First-principles data

Crystal; Space group; Case; Method; Remark; Highest zone-center phonon [cm⁻¹]; measured
wurtzite BeO; -; +2.25% shear strain between [1-100] and [11-20]; PBEsol+D3(BJ); without LO-TO splitting; 884; unstrained BeO (bromellite, P63mc): highest zone-centre phonon 1097 cm⁻¹ (Raman)
GaAl3N2As2; Cmm2; -; r2SCAN; without LO-TO splitting; 530; -
W2RuPt; Cmmm; -; PBEsol; without LO-TO splitting; 224; -
α-V2O5; -; +1.5% uniaxial strain along [010]; MACE-MPA-0 (machine-learned potential); "doubtful: it relaxed to a cell whose proportions differ from the given one's by over 8%; without LO-TO splitting"; 1016; unstrained V2O5 (Pmmn): highest zone-centre phonon 992 cm⁻¹ (Raman spectroscopy)
BaSrMo2O8; Pm; -; PET-OMAD-S (machine-learned potential); without LO-TO splitting; 901; BaSrMo2O8 (alloy, I41/a): highest zone-centre phonon 892 cm⁻¹ (FT-Raman)
ZrCuIn; P63mc; on the lattice of ZrAuIn; r2SCAN; without LO-TO splitting; 172; -
KInSe; Cmcm; -; PET-OMat-S (machine-learned potential); without LO-TO splitting; 153; -
Pd2AlGa; P4/mmm; -; HSE06; without LO-TO splitting; 241; -
C; R-3m; +2.4% uniaxial strain along [0001]; rVV10; "doubtful: the k-mesh, or the interpolation on it, may be too coarse; without LO-TO splitting"; 1551; unstrained C (diamond, Fd-3m): highest zone-centre phonon 1332 cm⁻¹ (single crystal, T2g, Raman)
TiIr7; Fm-3m; -2% biaxial strain in the (001) plane; r2SCAN; without LO-TO splitting; 229; -
GaInAsSb; P3m1; -; r2SCAN; without LO-TO splitting; 254; -
HfSn3SSe7; P3m1; +2.4% biaxial strain in the (0001) plane, other dimensions held; r2SCAN+D3(BJ); without LO-TO splitting; 302; -